Zr6Ta2Ir5Ag3Sn6Ge2 in I-43m, start: r²SCAN by GW (G0W0 from r2SCAN) => calculated band gap Eg 1.04 eV
TmScRh2Te2 in No. 122 by r2SCAN+rVV10, harmonic => lowest cell-doubling phonon frequency (r2SCAN, negative if imaginary) 61 cm-1, highest zone-centre mode frequency from r²SCAN, neglecting LO–TO splitting 238 cm-1, r2SCAN frequency of the lowest optical mode at Γ (negative values denote imaginary frequencies) 95 cm-1, ⟨ωph⟩ (r2SCAN) 148 cm-1, ZPVE (r²SCAN) 27.6 meV atom⁻¹, high-to-low edge ratio of the lowest-lying vibrational band gap at the r2SCAN level (1 if no gap opens) 1.14
MgRh2PdBi2 in No. 65, spin-orbit: if heavy by the bands' velocities (r2SCAN, with PBEsol's spin-orbit correction) => plasma frequency ωp (r²SCAN, with any spin-orbit correction) 3.88 eV
PdPt2P6 in No. 61 by r2SCAN+rVV10 => bulk modulus 183 GPa
Cd3ZnS4 in No. 186 by ensemble Monte Carlo (on r2SCAN's valleys corrected by HSE06) => drop in electron drift velocity from its peak to its value at twice the peak field 33 %, maximum electron drift velocity 1.97 10⁷ cm/s, electric field to reach 90% of the maximum electron drift velocity 48 kV/cm, electron drift mobility in the field direction from Monte Carlo simulation 540 cm²/Vs, threshold field Eth for peak electron velocity 63 kV/cm, electron ⟨E⟩ at 100 kV/cm 0.983 eV
ScW2C3 in No. 187 by DFT (PBEsol) => magnetization M 0.00 μB/atom
NaZn2O2 in No. 139 by r2SCAN meta-GGA => volume 15.5 Å3/atom
Rb3Ag in No. 12 by r2SCAN meta-GGA => mass density 2.29 g/cm3, energy relative to competing phases 44 meV atom⁻¹, E_coh 1.23 eV/atom, DOS(EF) 0.62 per eV per atom
Au2Zn3 in No. 63 by r2SCAN+rVV10, from the Fermi surface => mean plasma energy ħω_p 7.53 eV
CuTa3O8 in No. 189 by HSE06 hybrid DFT => calculated lowest direct bandgap 2.61 eV
ScGaNb2O8 in No. 8 by r2SCAN meta-GGA => bulk modulus 175 GPa
CoGa2 in No. 123 by r2SCAN meta-GGA => mass density 7.52 g/cm3, energy relative to competing phases -16 meV atom⁻¹, E_coh 3.67 eV/atom, DOS(EF) 0.52 per eV per atom
NH4PbF3 in No. 161 by optB86b-vdW => mass density 4.50 g/cm3, energy relative to competing phases 25 meV atom⁻¹
CuGaSi2P4 in No. 121 by HSE06+D3 (remark: without LO-TO splitting) => highest-frequency Γ mode without LO–TO splitting 538 cm-1
skutterudite-type nickel triphosphide by r2SCAN meta-GGA => volume 14.8 Å3/atom; vs measured: volume 14.92 Å³/atom (diffraction)
rock-salt InN in Fm-3m, (210) surface by r2SCAN meta-GGA => E_surf 1.36 J/m^2